{"compound": "iron monoboride", "space_group": "Cmcm, orthorhombic", "method": "DFT (LDA)", "total magnetic moment per atom [μB per atom]": 0.51, "experiment": "FeB (Pnma): saturation moment per atom 0.549 μB (powder, magnetometry)"}
{"compound": "Ba3SiO5", "space_group": "I4/mcm", "system": "Na substituting for Ba (10-fold site), 1 in 12", "method": "DFT-HSE06", "net spin magnetization integrated over the cell [μB]": 1}